Computed values

Compound	Space group	Case	Method	Remark	Calculated bandgap [eV]	experiment
GaNi2As	Pmc21	+2% biaxial strain in the (001) plane	DFT (PBEsol)	-	0.00	-
ordered In0.5Ga0.5N	P3m1	P3m1 order with 12% unlike pairs	PBEsol+D3(BJ)	doubtful: the gap is so narrow that the bands may be crossed or inverted	0.14	In0.5Ga0.5N (alloy, wurtzite, P63mc): band gap = 1.75 eV (film, 295 K, optical absorption)
cubic TaBiBa2O6	Fm-3m	-	GW (G₀W₀@PBE)	-	3.59	TaBiBa2O6 (R-3): band gap = 3.2 eV (film, 40 nm, optical absorption)
As	-	2D slab	PBE+D3	-	0.59	-
PbGeSSe	Pm	on the lattice of SnGeSSe	LAK	-	1.01	-
Ta2LiKO6	Pmm2	-	DFT-LDA	-	2.04	-
Al2BiLaO6	P4/nbm	-	HSE06@PBE	-	4.31	-
Ni6PtFe	Pmm2	-1.5% biaxial strain in the (001) plane	TPSS	-	0.00	-
PbCdAg2	F-43m	-	LAK	-	0.00	-
tetragonal perovskite TiPbO3	-	-	GW (G₀W₀@PBE)	-	3.23	-
CdAs2O6	P-31m	-	DFT-LDA	-	1.87	-
Re2AuNaO8	I-4	-	HSE06 hybrid DFT	-	2.58	-